| Compound | Symmetry | Case | Functional | Result | lab value |
|---|---|---|---|---|---|
| SnSi₂ | C2/m, no. 12 | Cuᵢ× defect, supercell size: 36 atoms, chemical potential limit: Sn-rich | DFT-PBE | formation energy 1.28 eV | - |
| BaSrTiSnO6 | Pmmm | - | DFT-r2SCAN | density 6.186 g/cm³; mean distance to the nearest neighbour 2.155 Å; lattice constant a 4.037 Å; lattice constant b 5.684 Å; lattice constant c 5.703 Å; mean distance from Ba to its 12 nearest neighbours 2.865 Å | - |
| In5Sb4Bi | R3m | - | SevenNet-l3i5 (machine-learned potential) | shear modulus (Hill average) 11.44 GPa; Young's modulus (Hill average) 31.22 GPa; elastic constant C11 54.63 GPa; elastic constant C12 30.86 GPa; elastic constant C13 29.35 GPa; elastic constant C33 59.12 GPa | - |
| Ca2Br3Cl | Pm | - | DFT-PBEsol | electron effective mass 0.71 m_e | - |
| W₂MoS₃Se₃ | Cm, no. 8 | - | PET-OMat-S+D3(BJ) (machine-learned potential) | bulk modulus 56 GPa | - |
| zinc-blende AlP | F-43m | (110) surface, 7.7 Å film | DFT-HSE06 | calculated band gap 2.10 eV | bulk AlP (zincblende, F-43m): band gap = 2.45 eV (298 K, indirect) |
| Al₃AsSb₂ | Imm2, no. 44 | - | DFT (LDA) | lattice constant a 4.223 Å; lattice constant b 12.66 Å; lattice constant c 5.956 Å; density 4.166 g/cm³; mean distance to the nearest neighbour 2.520 Å; shortest distance between two atoms 2.452 Å | - |
| W₃MoO₁₂ | P4, no. 75 | N_O defect (site 4 of 6), 8.33% N substitution | AM05 | net spin moment of the cell 1.007 μB; largest spin moment on one atom 0.497 μB | - |
| MgZnO2 | R-3m | (11-20) surface, 4.5 Å film | DFT-PBE | electron affinity 4.11 eV | - |
| 1T-platinum diselenide | P3̄m1, no. 164 | 2D slab, 2-layer-thick film | DFT-r2SCAN | ionization potential 5.18 eV | - |
| Sr₂ZnMoO₆ | I4/m, no. 87 | substitutional vanadium on the Mo site, substitution level 1/4 | r2SCAN+D3(BJ)-ATM | largest spin moment on one atom 0.093 μB | - |
| HZO | Pmmn, no. 59 | Hf_Zr× defect, 48 atoms per supercell, pure elements as reference | MACE-MPA-0 (machine-learned potential) | formation energy -0.61 eV | - |
| (100)-oriented In₃PAs₂ surface | I4̄m2, no. 119 | slab thickness = 6.4 Å | rev-vdW-DF2 | ionization potential 5.01 eV | - |
| (110)-oriented zinc telluride surface | F4̄3m, no. 216 | slab thickness = 8.6 Å | LDA+U | ionization potential 5.53 eV | ionisation energy = 5.76 eV ((110) face) |
| TiNbGa₂ | Pmmm, no. 47 | - | DFT (LDA) | calculated band gap 0.00 eV | - |
| (010)-oriented monoclinic gallium(III) sulfide surface | - | slab thickness = 13.1 Å | AM05 | calculated smallest direct gap 1.771 eV | bulk Ga2S3 (α, monoclinic, Cc): optical gap = 3.44 eV |